formula & symmetry & theory & result & lab value \\
\hline
Ti$_{2}$Ta$_{2}$VC$_{5}$ & I4/mmm & r2SCAN & maximum magnetic moment on an individual atom 0.68 μB; magnetization 0.00 T; absolute spin polarisation at the Fermi level 0.0 %; lowest energy among non-FM spin configurations, referenced to FM -1 meV per magnetic atom & - \\
Ba$_{2}$ZnGa$_{2}$Si & P-6m2 & r2SCAN & maximum magnetic moment on an individual atom 0.07 μB; magnetization 0.01 T; absolute spin polarisation at the Fermi level 36 %; lowest energy among non-FM spin configurations, referenced to FM 4 meV per magnetic atom & - \\
VCrPtGa & F-43m & r2SCAN & maximum magnetic moment on an individual atom 2.20 μB; magnetization 0.03 T; absolute spin polarisation at the Fermi level 42 % & - \\
iron monosulfide & P321 & HSE06 & maximum magnetic moment on an individual atom 3.49 μB; magnetization 0.00 T; lowest energy among non-FM spin configurations, referenced to FM -125 meV per magnetic atom & FeS (P-62c): ordered moment 3.21 μB (for Fe) \\